DFT results

rhombohedral MoS2, +3% axial strain along [0001] at fixed cross-section; DSH; calculated lowest direct band-gap energy E_dir 2.197 eV
tetragonal FrCsAt2 in P4/mmm; DFT-r2SCAN; calculated lowest direct band-gap energy E_dir 3.334 eV
rhombohedral Sc2In2YN5 in R3m; PBEsol0; calculated lowest direct band-gap energy E_dir 3.476 eV; GH 122.3 GPa; isotropic Young's modulus in the Voigt–Reuss–Hill (VRH) scheme 306.8 GPa; C11 405.0 GPa; C12 123.4 GPa; C13 105.7 GPa
BeHgZn2S4 in I-42m; DFT-r2SCAN; calculated lowest direct band-gap energy E_dir 2.150 eV
orthorhombic AuSbS2 in Pnma; HSE06+D3(BJ); calculated lowest direct band-gap energy E_dir 1.533 eV; directional harmonic mean hole mass ⟨1/mh*⟩⁻¹ 0.671 m_e
rhombohedral CdZn3O4 in R3m, (11-20) biaxial strain, ε = -1.6%; r2SCAN+D3(BJ)-ATM; calculated lowest direct band-gap energy E_dir 0.529 eV; vs observed: CdZn3O4 (alloy, P63mc): band gap = 2.46 eV (film, near-band-edge luminescence)
rhombohedral In3Ga5Sb8 in R3m; DFT-HSE06; calculated lowest direct band-gap energy E_dir 0.211 eV
Cs4STe in R-3m; PBEsol0; calculated lowest direct band-gap energy E_dir 3.546 eV
RbNaAg2Se2 in P-3m1, on the lattice of KNaAg2Se2; MS-PBEl; calculated lowest direct band-gap energy E_dir 0.239 eV
h-MgO in P63/mmc, under 4 GPa; DFT (LDA); calculated lowest direct band-gap energy E_dir 3.499 eV; vs observed: MgO (Fm-3m) at ambient pressure: band gap = 7.8 eV
orthorhombic InGaAl2N4 in Amm2, -1.5% biaxial strain in (001), no Poisson relaxation; r2SCANh; calculated lowest direct band-gap energy E_dir 2.964 eV
Sc2AlGaN4 in C2/m; DD-RSH-CAM; calculated lowest direct band-gap energy E_dir 3.229 eV
zinc-blende BeS in F-43m; DFT (LDA); calculated lowest direct band-gap energy E_dir 5.534 eV
Cd5S3Se2 in I-4m2, +2% uniaxial strain along [001], other dimensions held; TPSS; calculated lowest direct band-gap energy E_dir 0.922 eV
trigonal GaInAl2O6 in P-3m1, in the unit cell of ScInAl2O6; DFT-HSE06; calculated lowest direct band-gap energy E_dir 4.228 eV
HfCl4 in I-42m; HSE06+D3; calculated lowest direct band-gap energy E_dir 6.515 eV